{"formula": "trigonal AlGaBAs3", "sg": "P3m1", "xc": "TM", "V/N [Å³/atom]": 19.5}
{"formula": "LaAg3Al2", "sg": "Cmmm", "xc": "optB88-vdW", "V/N [Å³/atom]": 20.6, "experiment": "LaAg3Al2 (P6/mmm): volume = 20.21 Å³/atom (diffraction)"}
{"formula": "orthorhombic SnPb2S3", "sg": "Pmmn", "xc": "DFT-r2SCAN", "V/N [Å³/atom]": 26.5}
{"formula": "tetragonal RuCaSi2", "sg": "P4/mmm", "xc": "SCAN", "V/N [Å³/atom]": 16.0}
{"formula": "LaZnAl", "sg": "Imm2", "xc": "DFT-HSE06", "V/N [Å³/atom]": 23.3}
{"formula": "orthorhombic Cu2LiKBr4", "sg": "I222", "xc": "DFT-PBEsol", "V/N [Å³/atom]": 26.8}
{"formula": "trigonal ZnBa2F6", "sg": "P-3m1", "xc": "WC", "V/N [Å³/atom]": 14.3}
{"formula": "BaRhZn2", "sg": "R3m", "xc": "PET-MAD-S 1.6 (machine-learned potential)", "V/N [Å³/atom]": 23.5}
{"formula": "15R-ZnS", "sg": "R3m", "case": "-0.8% biaxial strain in the (0001) plane", "xc": "AM05+U", "V/N [Å³/atom]": 18.7, "experiment": "unstrained ZnS (15-layer polytype, R3m): volume = 19.85 Å³/atom (diffraction)"}
{"formula": "cubic Cr7V", "sg": "Pm-3", "xc": "SevenNet-0 (machine-learned potential)", "V/N [Å³/atom]": 12.0}
{"formula": "monoclinic InMgTlI2Br4", "sg": "C2", "xc": "DFT (LDA)", "remark": "doubtful: it relaxed to a cell whose proportions differ from the given one's by over 8%", "V/N [Å³/atom]": 32.1}
{"formula": "orthorhombic RbTe", "sg": "Pbam", "xc": "DFT (LDA)", "V/N [Å³/atom]": 35.3}
{"formula": "tetragonal Al2Ag2La", "sg": "I4/mmm", "xc": "DFT (LDA)", "V/N [Å³/atom]": 20.3}
{"formula": "monoclinic CdZn3Be2Se2Te4", "sg": "C2", "case": "+1% axial strain in the [100] direction", "xc": "PET-OMat-S (machine-learned potential)", "V/N [Å³/atom]": 26.2}
{"formula": "Ca2Pd2CoNiP4", "sg": "C222", "xc": "HISS", "V/N [Å³/atom]": 15.6}
{"formula": "monoclinic Bi2Sn2Te4S", "sg": "Cm", "xc": "SevenNet-l3i5 (machine-learned potential)", "V/N [Å³/atom]": 34.4}
{"formula": "orthorhombic CdCaSrAsSb", "sg": "Cmc21", "xc": "SevenNet-0+D3(BJ) (machine-learned potential)", "V/N [Å³/atom]": 28.3}
{"formula": "monoclinic MoNb3", "sg": "C2/m", "xc": "SOGGA", "V/N [Å³/atom]": 16.8}
{"formula": "beta-vanadium pentoxide", "case": "under biaxial strain of -2.4% in the (001) plane", "xc": "r²SCAN+D3(BJ)", "V/N [Å³/atom]": 11.0, "experiment": "unstrained V2O5 (Pmmn): volume = 12.80 Å³/atom (292 K, diffraction)"}
{"formula": "rhombohedral SnMgTe2", "sg": "R-3m", "xc": "PET-OMAD-S (machine-learned potential)", "V/N [Å³/atom]": 28.4}
{"formula": "W3NbC4", "sg": "Cmm2", "xc": "DFT-PBEsol", "V/N [Å³/atom]": 10.5}
{"formula": "monoclinic AuRbSeTe2", "sg": "C2/c", "xc": "DFT-PBEsol", "V/N [Å³/atom]": 33.1}
{"formula": "MgZn2O3", "sg": "Cc", "xc": "MACE-MPA-0+D3(BJ) (machine-learned potential)", "V/N [Å³/atom]": 12.0}
{"formula": "AcZn2PN4", "sg": "I-42m", "case": "+0.75% biaxial strain in the (100) plane", "xc": "PET-MAD-S 1.6+D3(BJ) (machine-learned potential)", "V/N [Å³/atom]": 12.3}
{"formula": "orthorhombic IrCoGe2", "sg": "Pmn21", "xc": "DFT-r2SCAN", "V/N [Å³/atom]": 14.4}
{"formula": "orthorhombic MoS3 (molybdenum trisulfide)", "sg": "Imma", "xc": "HISS", "V/N [Å³/atom]": 18.8}
{"formula": "WCu", "sg": "Pmmn", "xc": "DFT-PBEsol", "V/N [Å³/atom]": 13.8}
{"formula": "RbScGeBr2Cl4", "sg": "C2", "xc": "PET-OMat-S (machine-learned potential)", "V/N [Å³/atom]": 34.2}
{"formula": "PtAu2", "sg": "C2/m", "xc": "CHGNet 0.3.0 (machine-learned potential)", "V/N [Å³/atom]": 17.3}
{"formula": "rhombohedral InYS2", "sg": "R-3m", "xc": "DFT-PBEsol", "V/N [Å³/atom]": 24.5}
{"formula": "AlBAs2", "sg": "P-4m2", "xc": "DFT-PBEsol", "V/N [Å³/atom]": 17.9}
{"formula": "rhombohedral Sb2Se2Te", "sg": "R-3m", "xc": "vdW-DF3-opt1", "V/N [Å³/atom]": 28.3, "experiment": "Sb2Se2Te (R3m): volume = 28.79 Å³/atom (diffraction)"}